At the PET-OMat-S (machine-learned potential) level, In4PAs2Sb (Pmm2) (-1.2% biaxial strain in the (001) plane) shows an E(ε) − E(0) of 1.849 meV atom⁻¹ and an average in-plane normal stress (+ tensile, − compressive) of -0.805 GPa.

At the r²SCAN level, TaSi4C3Ge2 (P3m1, no. 156) (pressurized to 0.5 GPa) shows a N(E) within ~0.2 eV of E_F of 0.273 states/eV per atom.

At the DFT-LDA level, Zr2Hf2C3N (R3m, no. 160) shows a N(E) within ~0.2 eV of E_F of 0.160 states/eV per atom.

At the RPBE level, HfBa2Te4 (I4/mmm, no. 139) shows a G_H of 15.81 GPa, an E_VRH of 41.72 GPa, an elastic constant C11 of 74.78 GPa, an elastic constant C12 of 19.15 GPa, an elastic constant C13 of 22.61 GPa and an elastic constant C33 of 67.62 GPa.

At the GGA-PBE level, In5Fe5Zr4Sc (R3m, no. 160) shows a ΔH_f of 0.12 eV atom⁻¹.

At the GGA-PBE level, Hf2ZrTi2N5 (Imm2) (+1.6% biaxial strain in the (100) plane, other dimensions held) shows a N(E) within ~0.2 eV of E_F of 0.417 states/eV per atom, an E(ε) − E(0) of 10.48 meV atom⁻¹ and an average in-plane normal stress (+ tensile, − compressive) of 9.360 GPa.

At the DFT-LDA level, ordered Ge0.75Si0.25O2 (C2, no. 5) (-1% (001) biaxial strain) shows an average electron effective mass of 0.46 m_e.

Experiment gives unstrained MnO2 (pyrolusite, P42/mnm) a band gap of 0.25 eV. At the PW91 level, β-MnO2 (P4_2/mnm, no. 136) (under biaxial strain of +2.4% in the (001) plane, other dimensions fixed) shows a calculated energy band gap of 0.00 eV.

At the GGA-PBE level, In2AlAs2Sb (I-4m2) shows a cell volume per atom of 29.5 Å^3/atom.

At the MACE-MPA-0 (machine-learned potential) level, MgSr4Li (I422, no. 97) (under biaxial strain of +3% in the (100) plane, other dimensions fixed) shows an E(ε) − E(0) of 7.623 meV atom⁻¹ and an average in-plane normal stress (+ tensile, − compressive) of 0.876 GPa.

At the DFT-LDA level, RuWSi (P-62m, no. 189) (remark: doubtful: it includes the strain energy of another functional's geometry) shows a ΔH_f of -0.26 eV atom⁻¹.

According to GGA-PBEsol, In5P3Sb2 (Cm) has a cell volume per atom of 28.8 Å^3/atom.

As measured, unstrained TiBaO3 (R3m) has a volume of 12.84 Å³/atom (diffraction). At the CHGNet 0.3.0+D3(BJ) (machine-learned potential) level, rhombohedral TiBaO3 (+1.6% [0001] uniaxial strain) shows a cell volume per atom of 13.2 Å^3/atom.

According to r²SCAN, MoTi3N2 (Imm2, no. 44) (+1.5% [001] uniaxial strain) has a cell volume per atom of 12.6 Å^3/atom.

According to DFT-LDA, CrTaC2 (R-3m, no. 166) (using the TaWC2 cell parameters) has an avg. NN distance r_NN of 2.160 angstrom and a ⟨d⟩ from the Cr site to its 6 NNs of 2.139 angstrom.

According to GGA-PBE, ZrCuN2 (R-3m, no. 166) has a cell volume per atom of 11.2 Å^3/atom.